Calculated properties

Experimentally, GeO2 (P3121) has a volume of 13.54 Å³/atom (298 K, diffraction). At the DFT (LDA) level, alpha-quartz GeO2 shows a volume of 12.9 A^3/atom.

As measured, NiZr2 (I4/mcm) has a volume of 18.47 Å³/atom (diffraction). According to DFT-PBE, C16 NiZr2 has a volume of 18.5 A^3/atom.

At the DFT-PBE level, CoNi2Si6 (I4/mmm) shows a volume of 13.1 A^3/atom.

At the Stillinger-Weber (force field) level, Cd4SSeTe2 (R3m) shows a volume of 29.9 A^3/atom.

Measurements on ZnS (F-43m) find a volume of 19.84 Å³/atom (diffraction). According to Stillinger-Weber (force field), zinc-blende ZnS (F-43m) has a volume of 19.7 A^3/atom.

At the PET-OMat-S (machine-learned potential) level, AlAsGaP (R3m) shows a volume of 22.2 A^3/atom.

When CoFe (Pm-3m) is measured, the volume is 11.66 Å³/atom (diffraction). At the MACE-MPA-0 (machine-learned potential) level, CoFe (R-3m) shows a volume of 11.7 A^3/atom.

According to DFT-PBE, Al4MgO8Zn (F-43m) has a volume of 9.7 A^3/atom.

When RuS2 (Pa-3) is measured, the volume is 14.72 Å³/atom (diffraction). According to PET-OMat-S+D3(BJ) (machine-learned potential), RuS2 (Pnnm) has a volume of 15.0 A^3/atom.

In experiments on Br3CsV (P63/mmc), the volume is 31.36 Å³/atom (diffraction). According to DFT-PBEsol, Br3CsV (P63/mmc) (remark: not the ground state) has a volume of 30.7 A^3/atom.

Experimentally, AgGaS2 (I-42d) has a volume of 21.15 Å³/atom (diffraction). According to DFT-r2SCAN, tetragonal AgGaS2 has a volume of 21.5 A^3/atom.

At the DFT-PBEsol level, AuGa3Pt2 (C2) shows a volume of 17.3 A^3/atom.

According to DFT-PBEsol, alpha-LiNOSi has a volume of 9.8 A^3/atom.

According to DFT-PBE, HfO6Pb2Ti (I4/m) has a volume of 13.3 A^3/atom.

At the DFT-PBE level, MoNb2W (Cmm2) shows a volume of 16.9 A^3/atom.

Measurements on CaO4S (Cmcm) find a volume of 12.73 Å³/atom (diffraction). According to PET-OMAD-S (machine-learned potential), anhydrite (CaO4S) (Cmcm) has a volume of 12.6 A^3/atom.